{"compound": "Cu4SnPbTe6", "space_group": "Cm, no. 8", "method": "DFT-r2SCAN", "remark": "without LO-TO splitting", "highest optical phonon frequency at Γ [cm⁻¹]": 178}
{"compound": "NiGaP", "space_group": "F-43m, no. 216", "method": "DFT-PBEsol", "remark": "without LO-TO splitting", "highest optical phonon frequency at Γ [cm⁻¹]": 230}
{"compound": "Li2O", "space_group": "Fm-3m, no. 225", "system": "shear strain of +6.75% between the [001] and [110] directions", "method": "DFT (LDA)", "remark": "without LO-TO splitting", "highest optical phonon frequency at Γ [cm⁻¹]": 575, "experimental value": "unstrained Li2O (antifluorite, Fm-3m): highest zone-centre phonon 520 cm⁻¹ (powder, Raman spectroscopy)"}
{"compound": "Mg2AsH", "space_group": "R-3m, no. 166", "method": "PET-OMat-S (machine-learned potential)", "remark": "without LO-TO splitting", "highest optical phonon frequency at Γ [cm⁻¹]": 685}
{"compound": "NaGaP2Se3S3", "space_group": "P1, no. 1", "method": "r2SCAN+D3(BJ)", "remark": "without LO-TO splitting", "highest optical phonon frequency at Γ [cm⁻¹]": 556}
{"compound": "Hf2NbTe2", "space_group": "I4/mmm", "method": "rVV10", "remark": "without LO-TO splitting", "highest optical phonon frequency at Γ [cm⁻¹]": 219}
{"compound": "Hf2PtSe3Te3", "space_group": "Cm, no. 8", "system": "-1% strain applied along the [010] axis", "method": "r2SCAN+D3(BJ)", "remark": "without LO-TO splitting", "highest optical phonon frequency at Γ [cm⁻¹]": 217}
{"compound": "CaZnSi", "space_group": "I41md, no. 109", "method": "DFT-HSE06", "remark": "without LO-TO splitting", "highest optical phonon frequency at Γ [cm⁻¹]": 321}
{"compound": "Cu2Al2SeS3", "space_group": "C2", "system": "+2% uniaxial strain along [010], other dimensions held", "method": "DFT-PBEsol", "remark": "without LO-TO splitting", "highest optical phonon frequency at Γ [cm⁻¹]": 417}
{"compound": "D022 VAl3", "space_group": "I4/mmm, no. 139", "system": "+1% biaxial strain parallel to (110)", "method": "MACE-MPA-0 (machine-learned potential)", "remark": "without LO-TO splitting", "highest optical phonon frequency at Γ [cm⁻¹]": 333}
{"compound": "BaMgPd2Zn2", "space_group": "P-3m1, no. 164", "system": "+1% biaxial strain parallel to (11-20)", "method": "GAM", "remark": "without LO-TO splitting", "highest optical phonon frequency at Γ [cm⁻¹]": 231}
{"compound": "Sc2ZnAl3", "space_group": "R-3m, no. 166", "method": "HISS", "remark": "without LO-TO splitting", "highest optical phonon frequency at Γ [cm⁻¹]": 445}
{"compound": "Na2GeBr2Cl2", "space_group": "Cmmm, no. 65", "system": "+2% strain applied along the [010] axis", "method": "DFT-PBEsol", "remark": "without LO-TO splitting", "highest optical phonon frequency at Γ [cm⁻¹]": 210}
{"compound": "V6Mo", "space_group": "R-3, no. 148", "system": "-3% biaxial strain parallel to (0001)", "method": "MACE-MPA-0 (machine-learned potential)", "remark": "without LO-TO splitting", "highest optical phonon frequency at Γ [cm⁻¹]": 264}
{"compound": "Be3Mg5S6Se2", "space_group": "P3m1, no. 156", "method": "DFT-HSE06", "remark": "without LO-TO splitting", "highest optical phonon frequency at Γ [cm⁻¹]": 633}
{"compound": "Zn2CdTeO6", "space_group": "R3, no. 146", "method": "DFT-r2SCAN", "remark": "without LO-TO splitting", "highest optical phonon frequency at Γ [cm⁻¹]": 704}